Computed values

Within HSE06+D3, rocksalt strontium monoselenide is found to have a lattice parameter a of 6.161 angstrom. In the lab, SrSe (Fm-3m) shows a = 6.23 Å (cF8). Eu3In2P4 (space group Pnnm) was studied in BLYP, where its V/N equals 27.4 Å³/atom. Experimentally, it has a volume of 25.59 Å³/atom (90 K, diffraction). B2 TiNi (space group Pm-3m) was studied in PBE+D3, where its elastic tensor component C33 equals 191 GPa, its elastic tensor component C44 equals 55.6 GPa and its elastic tensor component C66 equals 55.6 GPa. Experimentally, it has a C44 of 40 GPa (B2). seligmannite PbCuAsS3 was studied in HSEsol, where its theoretical direct band gap equals 1.65 eV. Measurements on PbCuAsS3 (Pmn21) find a band gap of 1.33 eV (295 K). C15 LuFe2 (space group #227) was studied in r2SCAN0, where its formation energy equals 0.03 eV per atom. cubic FeV2O4 was studied in r2SCANh, where its spin moment at the Fe site equals 3.70 Bohr magnetons and its spin moment at the V site equals 1.74 Bohr magnetons. When it is measured, the ordered moment is 0.85 μB (spinel, for V). rutile ruthenia was studied in DFT (LDA), where its lattice parameter a equals 4.425 angstrom and its lattice constant c equals 3.075 angstrom. When it is measured, a = 4.51, c = 3.11 Å (tetragonal). tetragonal intermetallic Zr2Ga (space group #140) was studied in DFT-PBEsol, where its lattice parameter a equals 6.620 angstrom and its lattice constant c equals 5.397 angstrom. Measurements on Zr2Ga (I4/mcm) find a = 6.712, c = 5.443 Å (CuAl2 type). Within revPBE+D3, tetragonal potassium metaperiodate (KIO4) (space group #88) is found to have a lattice parameter a of 5.814 angstrom and a lattice constant c of 12.831 angstrom. In the lab, KIO4 (I41/a) shows a = 5.75, c = 12.63 Å (tetragonal). Within DFT (LDA), monoclinic SrHI3O9 (space group #14) is found to have a theoretical direct band gap of 2.98 eV. Within AM05, monoclinic manganese tetraboride (MnB4) (space group #14) is found to have a lattice parameter a of 5.370 angstrom, a lattice constant b of 5.332 angstrom, a lattice constant c of 5.407 angstrom and a ∠(a, c) of 114.52 deg. Measurements on it find a = 5.896, b = 5.367, c = 5.503 Å (monoclinic, P2_1/c setting, powder XRD, on the paper's own axes). Within AM05, gamma-trigermanium tetranitride (space group #227) is found to have a rigidity modulus μ of the isotropic aggregate of 169 GPa, an isotropic Young's modulus of 408 GPa, a Poisson's ratio (polycrystalline average) of 0.208, an elastic tensor component C11 of 378 GPa, an elastic tensor component C12 of 160 GPa and an elastic tensor component C13 of 160 GPa. Measurements on Ge3N4 (Fd-3m) find a shear modulus of 188 GPa (laser ultrasonics). chalcopyrite CuGaSe2 (space group I-42d) was studied in r2SCANh, where its lattice parameter a equals 5.608 angstrom and its lattice constant c equals 11.066 angstrom. Measurements on it find a = 5.614, c = 11.022 Å (chalcopyrite, X-ray diffraction). TaCl4 (space group C2/m) was studied in LAK, where its V/N equals 24.9 Å³/atom. As measured, it has a volume of 24.57 Å³/atom (diffraction). beta-triniobium octabromide was studied in rev-vdW-DF2, where its V/N equals 25.6 Å³/atom. Measurements on it find a volume of 25.64 Å³/atom (diffraction). β-cesium sulphate was studied in DFT-HSE06, where its V/N equals 20.9 Å³/atom. As measured, it has a volume of 20.00 Å³/atom (diffraction).